Task: estimate the VASP (mBJ) result for GaIn₃As₄ at a strain of −2%.
Answer: spontaneous radiative recombination coefficient B 0.467 10⁻¹⁰ cm³/s, base-10 logarithm of the direct electron Auger coefficient -28.75 cm⁶/s and height of the lowest side valley (X or L) 0.497 eV

Task: estimate the DFT code (r²SCAN) result for ZnO, doped with 10^18 cm⁻³ Li, grown at 800 °C with anion share 0.9 and 10^−2 bar of hydrogen (remark: hydrogen from H2 or its compound with the anion, whichever gives it the lower chemical potential).
Answer: Fermi level position at 300 K 0.177 eV, acceptor level EA 0.234 eV, base-10 logarithm of the equilibrium solubility in cm⁻³ 20.47 and μ − μ_sat -0.897 eV

Task: estimate the VASP (HSE06 on PBE+U geometries) result for the Mg center in Al₁₀Ga₂₆N₃₆.
Answer: defect level above the VBM 0.4447 eV, log₁₀ of the hole capture constant cp -4.68 cm³/s, emitted photon energy hν 3.01 eV and radiative electron trapping coefficient 0.678 10⁻¹³ cm³/s

Q: What does r2SCAN meta-GGA give for SiC: 4H-SiC with 3 C added and 1 Si removed, structure 8be9a0?
A: The E − E_start is -5.13 eV.

Q: What does r²SCAN+rVV10 give for rhombohedral AgTi₂NbS₆ (silver titanium niobium sulfide) (space group R-3)?
A: The density ρ is 4.21 g/cm3, the energy relative to the most stable decomposition products is 45 meV/atom, the cohesive energy (E_coh) is 5.07 eV/atom and the DOS at the Fermi level is 0.52 per eV per atom.

Task: estimate the DFT (PBE) result for tetragonal CoBe₂ intermetallic (space group I4/mmm).
Answer: magnetic moment 0.00 μ_B/atom

Q: What does DFT (PBEsol) give for ZrPtAu (space group Pnma)?
A: The density ρ is 15.18 g/cm3 and the DOS at the Fermi level is 0.36 per eV per atom.

Task: estimate the r²SCAN+rVV10 result for brannerite-type zinc metavanadate (space group C2/m).
Answer: density ρ 4.51 g/cm3, energy relative to the most stable decomposition products -18 meV/atom and cohesive energy (E_coh) 5.55 eV/atom
In experiments on ZnV2O6 (C2), the density is 4350 kg/m³, or 4.35 g/cm³.

Task: estimate the G₀W₀@r²SCAN, before the exciton result for cubic cesium hexafluoronickelate(IV) (space group Fm-3m).
Answer: calculated Eg (G0W0, no excitonic correction) 5.93 eV

Task: estimate the r2SCAN meta-GGA result for cubic rhenium trioxide.
Answer: mean atomic volume 13.1 Å³ per atom
Experimentally, it has a volume of 13.02 Å³/atom (diffraction).

Q: What does the study of a defect (r²SCAN+rVV10, against HSE06's band edges) give for interstitial hydrogen in tetragonal CsNaS (cesium sodium sulfide) (space group P4/nmm)?
A: The ΔEf of the defect at midgap under optimal growth conditions for its formation is 1.58 eV.

Q: What does r²SCAN+D4 give for cubic copper iodide (space group Fm-3m)?
A: The density ρ is 6.90 g/cm3 and the energy relative to the most stable decomposition products is 235 meV/atom.
In the lab, CuI (cubic, F-43m) shows a density of 5.67 g/cm³ (298 K).

Task: estimate the r²SCAN+rVV10 result for monoclinic BPS₂Se₂ (space group C2).
Answer: mean atomic volume 20.6 Å³ per atom

Q: What does DFT (PBE) give for tetragonal Ba₂CaScSi₂ (barium calcium scandium silicide) (space group P-4m2)?
A: The mean atomic volume is 31.4 Å³ per atom.

Task: estimate the r²SCAN+rVV10 result for Cs2NaBiCl6 (space group Fm-3m).
Answer: electron density-of-states effective mass 1.75 mₑ, smallest principal value of the conduction-band effective mass tensor 0.66 mₑ, heaviest principal electron mass 0.66 mₑ, vertical energy gap from the conduction band edge to the next band up 0.96 eV, m*_DOS,h 8.86 mₑ and effective hole mass mh* along the direction of smallest mass 2.81 mₑ

Q: What does r2SCAN meta-GGA give for tetragonal DyCu₂Si₂ (dysprosium copper silicide) (space group I4/mmm) (remark: 4f moments left out)?
A: The magnetic moment is 0.00 μ_B/atom.

Q: What does VASP (PBE, initial state) give for the F–Si–NH–Si(O)(O)–NH₂ surface dimer (ε = −1%)?
A: The shift in 2p binding energy of the Si atom on the left is 0.96 eV and the Si 2p binding energy shift of the right atom is 1.23 eV.

Task: estimate the DFT (PBE) result for the (210) B2 LaMg surface.
Answer: E_surf 0.86 J/m²

Q: What does r²SCAN+rVV10 give for WTc2As (space group Fm-3m)?
A: The mean atomic volume is 14.6 Å³ per atom.

Q: What does r2SCAN meta-GGA give for CuTaRe2S4 (space group P-1)?
A: The calculated energy gap is 1.08 eV.

Task: estimate the r²SCAN+rVV10 result for zinc-blende AlP (space group F-43m).
Answer: mean atomic volume 20.5 Å³ per atom

Q: What does our DFT code (PBE) give for Pt on Os(0001) at 100 Pa and 300 °C?
A: The lowest energy of exchange with the subsurface layer is 0.94 eV, the O + H reaction barrier is 0.79 eV and the OH + H reaction barrier is 0.36 eV.

Task: estimate the r2SCAN meta-GGA result for tetragonal PrYMg₄ intermetallic (space group P4/nmm) (remark: 4f moments left out).
Answer: maximum local magnetic moment 0.09 Bohr magnetons, Js 0.01 T and unsigned degree of spin polarisation at EF 0.0 %

Q: What does VASP (PBEsol with hybrid band edges) give for hexagonal 4H-SiC with Ga at a doping level of 10^18.6 cm⁻³ (growth conditions: 1600 °C, anion share 1) (remark: in holes, at the solubility limit)?
A: The log10 of the maximum achievable doping in cm⁻³ is 15.26.